Simulation summary

At the DFT-r2SCAN level, GaOsCl6 (R-3m) (remark: not the ground state) shows a formation energy of -0.82 eV per atom.

According to MACE-MPA-0 (machine-learned potential), TiGeAs (P4/nmm) (remark: without LO-TO splitting) has a maximum zone-center phonon frequency (no LO-TO splitting) of 294 cm-1.

According to vdW-DF2, AuBS2 (I-42d) has an effective mass of electrons of 0.18 m_e.

According to SevenNet-l3i5 (machine-learned potential), Al3Ga4P3Sb4 (R3m) (+2.25% [0001]/[1-100] shear strain) (remark: without LO-TO splitting) has a maximum zone-center phonon frequency (no LO-TO splitting) of 391 cm-1.

According to DFT-r2SCAN, Al3PdZr2 (R-3m) (+3% axial strain in the [1-100] direction) has a D(E) averaged from about 0.2 eV below to about 0.2 eV above E_F of 0.871 states/eV per atom, a ΔE vs. the undeformed cell of 9.844 meV atom⁻¹ and a σ (uniaxial, tension positive) of 5.921 GPa.

According to DFT-r2SCAN, AuCuY2 (Fm-3m) has a bulk modulus of 86 GPa.

According to rev-vdW-DF2, HgSiPH (P3m1) has a formation energy of -0.03 eV per atom.

According to r²SCAN+rVV10, corundum-type vanadium sesquioxide has a formation energy of -2.69 eV per atom. In experiments on it, the formation enthalpy is -290 kcal/mol (298 K).

At the DFT-HSE06 level, SnAu7 (Fm-3m) (in the unit cell of Pt7Sn) shows a theoretical energy gap of 0.00 eV.

At the SevenNet-0 (machine-learned potential) level, HfSr6O8 (Fm-3m) shows a polycrystalline longitudinal elastic wave velocity v_l of 5.430 km/s, a S-wave velocity of the polycrystalline material of 3.088 km/s and an elastic Debye temperature θ_D of 392.4 K.

According to DFT-PBEsol, tantalum pentoxide (Pmmn) has a theoretical lowest direct band-gap energy E_dir of 2.715 eV. In the lab, Ta2O5 (Amm2) shows a band gap of 4.0 eV (powder, diffuse reflectance).

According to PET-MAD-S 1.6 (machine-learned potential), Ga4AlP2Bi2Sb (Cm) has a Voigt–Reuss–Hill shear modulus of 33.72 GPa, an isotropic Young's modulus in the Voigt–Reuss–Hill (VRH) scheme of 83.93 GPa, a maximum phonon frequency at Γ (simulation cell) of 392.6 cm-1, an alloy formation enthalpy from the Cm parent compounds Ga4AlP2Sb3 and Ga4AlP2Bi3 of 4.149 meV atom⁻¹, a Voigt-Reuss-Hill Poisson ratio ν_VRH of 0.244 and a polycrystalline longitudinal elastic wave velocity v_l of 4.163 km/s.